{"formula": "Ag3YBr6", "sg": "Fm-3m", "case": "on the lattice of Na3YBr6", "xc": "r²SCAN", "mean nearest-neighbour (NN) spacing [Å]": 3.007, "average distance from the Ag site to the atoms in its nearest-neighbour shell [Å]": 3.710}
{"formula": "Al7As4Sb3", "sg": "#160", "case": "+1% (0001) biaxial strain", "xc": "PBE", "average electron effective mass [m₀]": 0.08}
{"formula": "wurtzite CdS", "xc": "rev-vdW-DF2", "average volume per atom [Å³ per atom]": 26.2, "measured": "volume = 25.12 Å³/atom (diffraction)"}
{"formula": "Cd4S3Se", "sg": "P3m1", "case": "-0.5% biaxial strain in the (0001) plane", "xc": "GLLB-SC", "hole conductivity effective mass (directional harmonic mean) [m₀]": 0.424}
{"formula": "In3AlP2As2", "sg": "Cm", "case": "+2% biaxial strain in the (001) plane", "xc": "WC", "calculated energy gap [eV]": 0.32}
{"formula": "Sc2GaAl2N5", "sg": "R3m", "xc": "PBEsol", "hole conductivity effective mass (directional harmonic mean) [m₀]": 0.718}
{"formula": "Sr2BN2Br", "sg": "#166", "case": "-2% (0001) biaxial strain", "xc": "revPBE+D3(BJ)", "remark": "doubtful", "hole conductivity effective mass (directional harmonic mean) [m₀]": 3.284}
{"formula": "YTaO4", "sg": "#65", "xc": "GW (G0W0@PBE)", "calculated energy gap [eV]": 4.13, "measured": "YTaO4 (phase not stated): optical gap = 5.0 eV (luminescence excitation spectrum)"}